First-principles data

crystal; space group; case; theory; remark; computed band gap [eV]; measured
rhombohedral Eu2PBr; #166; -; r²SCAN; -; 0.0; -
orthorhombic ZrYNO2; #24; at p = 8 GPa; DD-PBE0; -; 3.5; -
Mo2GaC MAX phase; P63/mmc; -; LDA; -; 0.0; band gap 0 eV (MAX phase, a metal, no gap)
rhombohedral CdK4Cl6; #167; -; HSE06; -; 5.4; -
tetragonal BiMnLi; #129; -; HSE06; -; 1.0; -
rhombohedral Al2Ga2N3P; #160; -; HSE06; -; 0.0; -
orthorhombic Cr2N; #60; -; HSE06; -; 0.0; Cr2N (P-31m): band gap 0 eV (metallic, no gap)
scheelite NbLuO4; -; -; HSE06; -; 5.5; -
monoclinic Hf2V2O7; #12; -; LDA; -; 0.0; -
monoclinic GaAlSc6N8; #5; -; HSE06; -; 1.6; -
Ta2HgBr6; C2/m; -; r2SCAN+rVV10; -; 0.0; -
orthorhombic CrPdO4; #65; 120° spin spiral; AM05; -; 0.0; -
monoclinic C13H10N4Te5; #5; ε_biax = +0.75% in the (010) plane; HSE06+D3; -; 2.0; -
tetragonal Mo2PbSrO8; #82; same cell size and shape as CaPbMo2O8; DD-RSH-CAM; -; 4.9; -
VTaSiC3; P3m1; -0.5% uniaxial strain along [1-100]; HSE06; -; 0.0; -
monoclinic Ga2SSe2; #12; -; evGW@r2SCAN; -; 1.2; -
Na2LiNiH6; Fm-3m; at 9 GPa; AM05; -; 0.0; -
CrO2; R3m; -; TASK; doubtful: the gap is so narrow that the bands may be crossed or inverted; 0.1; -
rhombohedral Cd7Se5Te2; #160; -; PBEsol; doubtful: the gap is so narrow that the bands may be crossed or inverted; 0.0; -
tetragonal AlInIr6; #123; -; HSE06; -; 0.0; -
AgSnBi; I4mm; -; N12-SX; -; 0.0; -
orthorhombic Ga2Rh2Sr; #70; -; r²SCAN; -; 0.0; -
cubic VK3Te4; #217; -; evGW@r2SCAN; -; 2.6; -
monoclinic Zn3NaKO4; #8; ε_biax = +0.75% in the (001) plane; HSE06; -; 2.9; -
Na3GaI4; I4/mmm; -; MS2; -; 2.3; -
Mg6S5Se; R3m; -; PBEsol; -; 2.7; -
hexagonal HfBaAs2; #194; -; HSE06; -; 0.0; -
tetragonal Pt3ZrSr2Sb4; #115; ε_biax = -1.2% in the (001) plane; TM; -; 0.0; -
cubic TaLi3O4; #217; -; r2SCAN+SOC; -; 5.0; TaLi3O4 (alloy, Fm-3m): band gap 4.65 eV
trigonal Sn2SrTe3; #164; -; HSE12; -; 1.2; -
langasite-type Sr3Al3Si2NbO14; -; -; HSE06; -; 5.6; -
hexagonal TlHf2C; #194; uniaxial strain ∥ [0001]: +3%, transverse dimensions constant; LDA; -; 0.0; -